When Sc₃RuCoAl₂Ga₂ (space group Pm) is calculated with optPBE-vdW, the energy of formation is -0.62 eV/atom.
When TiSe₂ (titanium diselenide) (space group R3̄m) is calculated with PBEsol+DMFT, the theoretical band gap is 0.00 eV. Experiment gives TiSe2 (P-3m1) a band gap of 0.07 eV.
We ran AM05+U on GdTlS₂ (space group R3̄m) and found that its largest spin moment on one atom is 6.882 μB.
We ran PET-OMat-S (machine-learned potential) on Co4Ni5Pt (space group Amm2) and found that its volume is 11.4 Å³/atom.
We ran vdW-DF on ZnAlGaSe₄ (space group Imma) (remark: doubtful: the gap is so narrow that the bands may be inverted) and found that its hole mass (harmonic mean over directions) is 0.686 m_e.
When Ca2SnTe3 (space group P-3m1) is calculated with r2SCAN+SOC (remark: doubtful: it includes the strain energy of another functional's geometry), the energy of formation is -1.33 eV/atom.
We ran rev-vdW-DF2 on NbMo3S2Se6 (space group P3m1) and found that its density of states within about 0.4 eV of the Fermi level is 0.248 states/eV per atom.
When a neutral As-site vacancy (next to 2 B and 2 Ga) in Ga₃B₂As₅ (space group Imm2) (50-atom cell) is calculated with DFT (r2SCAN), the net spin moment of the cell is 1 μB and the largest spin moment on one atom is 0.258 μB.
We ran HSE06+D3(BJ) on a neutral O vacancy (1-fold site) in C2BiO3 (space group C2/m) (36-atom cell, from the pure elements) (remark: doubtful: it includes the strain energy of another functional's geometry) and found that its defect formation energy is 3.93 eV.
When Ti₂V₁₀Cr₃Mo (space group Pmmm) is calculated with PET-OMat-S (machine-learned potential), the volume is 13.5 Å³/atom.
We ran r2SCAN+SOC on a neutral Ba-site vacancy in BaPd₃Ga₄ (space group P4/mmm) (32-atom cell, from the pure elements) (remark: doubtful: it includes the strain energy of another functional's geometry) and found that its defect formation energy is 3.71 eV.
When PdNi₃ (space group R3̄m) is calculated with PET-OMat-S (machine-learned potential), the energy of formation is 0.06 eV/atom.
When In₆Ga₂Bi (space group C2/m) is calculated with DFT-LDA, the theoretical band gap is 0.00 eV.
When Mn substituting for Mo in Ti4MoCu3 (space group P4/mmm) (1 in 4) is calculated with DFT (PBEsol) (remark: doubtful), the largest spin moment on one atom is 0.540 μB.
We ran DFT (PBEsol) on a (0001) slab of Pd₂CuSn₄ (space group R3̄m) (9.0 Å film) and found that its density of states within about 0.2 eV of the Fermi level is 0.625 states/eV per atom.
When a neutral Ti vacancy (next to 3 C, 1 N and 2 O) in Ti8C4NO3 (space group R-3m) (32-atom cell, from the pure elements) is calculated with hybrid DFT (HSE06) (remark: doubtful: it includes the strain energy of another functional's geometry), the defect formation energy is 4.17 eV.